Simulation summary

ScBi2S4Br (C2/m), neutral S-on-Br antisite, 48-atom cell | r2SCAN (remark: doubtful: two programs disagree under PBEsol) | highest spin moment of any atom 0.838 Bohr magnetons
CaAl2O4 (No. 11), substitutional Re impurity at the Al site (site 1 of 2), 1 in 8 | PBEsol (remark: doubtful: the result may have an error that comes from the set-up or the analysis) | highest spin moment of any atom 1.071 Bohr magnetons
MnCr2S4 (No. 2) | PBEsol | highest spin moment of any atom 3.742 Bohr magnetons [lab value: MnCr2S4 (Fd-3m): ordered moment = 4.7 μB (powder, for Mn, 4.2 K, neutron diffraction)]
NpAsTe (No. 129) | HSE12s | highest spin moment of any atom 3.686 Bohr magnetons
Mg2Cr2O7 (No. 12), (110) face, 14.8 Å film | HSE06 | highest spin moment of any atom 1.896 Bohr magnetons
GdTlSe2 (No. 166) | LDA+U+SOC | highest spin moment of any atom 6.840 Bohr magnetons | maximum absolute site-resolved orbital moment m_orb 0.013 Bohr magnetons
CrTiHfN3 (No. 156), (11-20) face, 6.1 Å film | HSE06 (remark: not the ground state) | highest spin moment of any atom 2.636 Bohr magnetons
CuC4N2H4Cl2, nanosheet | r2SCAN+D3(BJ)-ATM | highest spin moment of any atom 0.611 Bohr magnetons
NiTa2O6 (No. 136) | LDA | highest spin moment of any atom 1.504 Bohr magnetons [lab value: ordered moment = 1.93 μB (for Ni, at 2 K, by neutron diffraction, on a powder)]
wolframite-type ZnMoO4, substitutional Se impurity at the Zn site, 1 in 4 | r2SCAN+D3(BJ) (remark: doubtful: differences from other cells or methods may come from unequal k-meshes, smearings or other settings) | highest spin moment of any atom 0.478 Bohr magnetons
FrCoF3 (P63/mmc), Cu substituting for Co, 1 in 6 | r2SCAN+rVV10 (remark: doubtful: the run may have ended in a false, metastable or unconverged electronic or spin state) | highest spin moment of any atom 2.765 Bohr magnetons
CsUAuSe3 (No. 63) | HISS | highest spin moment of any atom 1.941 Bohr magnetons
CdCo2F6 (No. 162) | r2SCAN+rVV10 | highest spin moment of any atom 2.700 Bohr magnetons
RbHS (No. 11), neutral missing H atom, 36-atom cell | PBEsol (remark: doubtful) | highest spin moment of any atom 0.773 Bohr magnetons
KNa2CrO4 (No. 121), (100) face, 5.7 Å film | r2SCAN+rVV10 | highest spin moment of any atom 0.805 Bohr magnetons
CsMnBr3 (No. 194) | LDA+U+SOC (remark: not the ground state) | highest spin moment of any atom 4.568 Bohr magnetons | maximum absolute site-resolved orbital moment m_orb 0.008 Bohr magnetons [lab value: ordered moment = 3.5 μB (CsNiCl3 type, for Mn, 4.5 K)]
brannerite (UTi2O6), (110) face, 6.8 Å film | PBEsol+SOC | highest spin moment of any atom 1.416 Bohr magnetons | maximum absolute site-resolved orbital moment m_orb 2.444 Bohr magnetons
Sr3CuPtO6 (C2/c) | PBEsol+U (remark: not the ground state) | highest spin moment of any atom 0.000 Bohr magnetons
Cu4ZnCdO8 (No. 216) | r2SCAN | highest spin moment of any atom 0.941 Bohr magnetons | excess enthalpy over a mechanical mixture of Fd-3m Cu2ZnO4 and Fd-3m Cu2CdO4 -47.49 meV per atom
MnCo3Ni6 (No. 11) | HSE06 | highest spin moment of any atom 3.914 Bohr magnetons
Ac2MnO2Se2 (No. 2) | PBEsol | highest spin moment of any atom 3.891 Bohr magnetons
α-Gd2S3 | TM | highest spin moment of any atom 6.754 Bohr magnetons
Na3HoCl6 (No. 14), (010) face, 3.6 Å film | HSE03 | highest spin moment of any atom 3.924 Bohr magnetons
ilmenite NiTiO3 (R-3) | LDA (remark: not the ground state) | highest spin moment of any atom 1.495 Bohr magnetons [lab value: ordered moment = 2.3 μB (for Ni, neutron diffraction)]